DFT results

When a two-dimensional crystal of SnZrSe2Te2 (+2.4% uniaxial strain along the shortest lattice vector) is calculated with DFT (PBEsol), the calculated band gap is 0.00 eV.
We ran PBEsol0 on CuPt-ordered Ga0.5Al0.5As ([0001] axis strained uniaxially by +1.5%) (remark: doubtful: the k-mesh, or the interpolation on it, may be too coarse) and found that its calculated band gap is 2.24 eV.
When Hf3Si3N8 [P-6] is calculated with hybrid DFT (HSE06), the calculated band gap is 3.53 eV.
When ordered CoGe0.25Si0.75 [R3] ((0001)-plane biaxial strain: +1.5%) is calculated with HSEsol, the calculated band gap is 0.00 eV.
We ran GW (G₀W₀@PBE) on ScGeBi3Se7 [P3m1] and found that its calculated band gap is 0.96 eV.
When wurtzite AlAs is calculated with PBE+D3(BJ), the calculated band gap is 1.71 eV. In experiments on AlAs (F-43m), the band gap is 2.16 eV (approximate).
We ran rSCAN on Pb3CdS4 [Pmmm] (+1% biaxial strain in the (001) plane) and found that its calculated band gap is 0.41 eV.
When HgZnCd2Mg2Te6 [P1] (C2-ordered, unlike-pair fraction 50%) is calculated with PBE+D3, the calculated band gap is 0.90 eV.
We ran PBE+D3(BJ) on In2BAs3 [P3m1] and found that its calculated band gap is 0.00 eV.
When defect antifluorite CoLi6O4 is calculated with hybrid DFT (HSE06), the calculated band gap is 4.03 eV.
When VAlO4 [P-42_1m] is calculated with PBE0, the calculated band gap is 2.85 eV.
We ran DFT (PBE) on CoRu [Cm] ([001] axis strained uniaxially by -4.5%) and found that its calculated band gap is 0.00 eV.
When ordered W0.5Mo0.5Te2 [P-6m2] (under 6 GPa pressure) is calculated with GW (G₀W₀@PBE), the calculated band gap is 0.67 eV.
When Nb2Pb4O9 [P-3m1] is calculated with AM05, the calculated band gap is 2.34 eV.
We ran HSE06@PBE on AlRbH4 [I-4m2] and found that its calculated band gap is 5.15 eV.
We ran vdW-DF-cx on W and found that its calculated band gap is 0.00 eV. When it is measured, the band gap is 0 eV (a metal, no gap).
We ran DFT (PBE) on Zn3Ca2O5 [Immm] (under 8 GPa pressure) and found that its calculated band gap is 0.56 eV.
We ran DFT (PBE) on ordered Ga1.5Al0.5O3 [Cm] (under 4 GPa pressure) and found that its calculated band gap is 2.67 eV. As measured, Ga1.5Al0.5O3 (alloy, monoclinic beta, C2/m) has a band gap of 5.15 eV (film, XPS energy loss onset).
When AgScO3 [P6_3cm] (under 2 GPa pressure) is calculated with DFT (PBE), the calculated band gap is 0.00 eV.
We ran rev-vdW-DF2 on GeO [Cmc2_1] (under 1 GPa pressure) and found that its calculated band gap is 1.72 eV.
We ran DFT-LDA on AuPb2Sn2 [Ccc2] (+2% biaxial strain in the (001) plane) and found that its calculated band gap is 0.00 eV.
When Rb2PbSeSO6 [R-3m] (on the lattice of Rb2CdSeSO6) is calculated with hybrid DFT (HSE06), the calculated band gap is 4.84 eV.
We ran DFT (PBE) on Ru3NbO8 [Cmmm] (-4.5% axial strain along [100] at fixed cross-section) and found that its calculated band gap is 0.00 eV.
We ran DFT (PBE) on ordered Mg0.5Cd0.5Al2O4 [F-43m] (lattice fixed to that of MgZnAl4O8) and found that its calculated band gap is 3.86 eV.